First-principles data

[PBEsol] tetragonal ordered SrZr0.5Ti0.5O3 [I4/m], (100)-oriented surface, slab thickness = 11.4 Å: valence band maximum below the vacuum level = 5.79 eV
[PBE] monoclinic MgZn5O6 [Cm], N replacing O (N_{O}) (site 5 of 6), 16.7% N substitution (remark: doubtful): total spin magnetic moment of the cell = 0.093 μ_B, maximum site-projected spin moment = 0.052 μ_B
[LDA] B2 IrAl [Pm-3m] (remark: doubtful: it includes the strain energy of another functional's geometry): ΔE_f = -0.96 eV per atom; vs lab value: formation enthalpy = -185.5 kJ/mol (powder, direct synthesis calorimetry)
[HSE06] Sb2SeTe2, Bi replacing Se (Bi_{Se}) in a sheet, +1.2% in-plane biaxial strain, 1 in 7 substituted: E_vac − E_CBM = 5.05 eV
[PBEsol] monoclinic MgZn4S2O3 [Cm]: G_VRH = 35.50 GPa, Hill-averaged Young's modulus = 95.71 GPa, maximum phonon frequency at Γ (simulation cell) = 532.8 cm-1, ΔH_mix relative to MgZn4O5 (Imm2) and MgZn4S5 (Imm2) = 45.20 meV atom⁻¹, Poisson's ratio (Hill) = 0.348, longitudinal wave velocity of the polycrystalline aggregate = 5.772 km s⁻¹
[HSE06] rhombohedral KLuF4 [R-3m], (11-20)-oriented surface, slab thickness = 5.9 Å: E_vac − E_CBM = 1.65 eV
[r²SCAN] rhombohedral NaLuS2 [R-3m], As replacing S (As_{S}), 1 out of 14: lattice parameter a = 3.921 Å, unit cell dimension c = 19.69 Å, doped-site bond distance d_avg, averaged over the 6 nearest neighbours = 2.877 Å, lattice volume change on a per-atom basis = 1.245 %
[r²SCAN] MnP-type PdGe [Pnma], (010) surface, 5.3 Å film: surface energy γ = 1.16 J m-2
[PBEsol+D3(BJ)] RbMgBO3 [P63/mmc], Si substituting for B, 1 in 6: total spin magnetic moment of the cell = 1 μ_B, maximum site-projected spin moment = 0.243 μ_B
[WC] MnP-type NiSi [Pnma]: average DOS within approximately ±0.2 eV of the Fermi level = 0.288 states/eV per atom
[PBEsol] rhombohedral AuCd [R-3m], (11-20)-oriented surface, slab thickness = 10.5 Å: mean nearest-neighbour distance = 2.840 Å, slab thickness between the outermost nuclei = 9.287 Å, minimum interatomic distance = 2.760 Å
[r2SCAN+rVV10] triclinic ordered In0.4Al0.6Sb0.2As0.8 [P1], neutral Sb-on-Al antisite defect (Sb_{Al}) (site 1 of 3), 30 atoms per supercell: theoretical largest E_g near the Fermi energy = 0.351 eV